First-principles data

HSE06@PBE predicts that ZrGe$_{4}$SiN$_{8}$ (R3m, No. 160) has a computed band gap of 3.05 eV. DFT (r2SCAN) predicts that Sn$_{2}$Ni$_{2}$La (I4/mmm, No. 139) (under 8 GPa) has a computed band gap of 0.00 eV. Measurements on ZrS3 (P21/m) find a band gap of 2.0 eV (roughly, at an unstated temperature). DFT-LDA gives ZrS3 (P21/m) a computed band gap of 0.95 eV. GW (G0W0 from PBE) predicts that Al$_{2}$AsSb (P$\bar{4}$m2, No. 115) has a computed band gap of 1.12 eV. HSE06@PBE gives HgMgSe$_{2}$ (R3m, No. 160) ((0001) biaxial strain, ε = -1.6%) a computed band gap of 1.00 eV. DFT-LDA gives Sn$_{5}$Ge$_{3}$Si$_{4}$ (P3m1, No. 156) a computed band gap of 0.00 eV. DFT-LDA predicts that W$_{4}$S$_{7}$Se (P3m1, No. 156) has a computed band gap of 0.73 eV. DFT (PBE) predicts that Ni$_{3}$CoGeSi$_{3}$ (Pm, No. 6) ((001) biaxial strain, ε = +2%) has a computed band gap of 0.00 eV.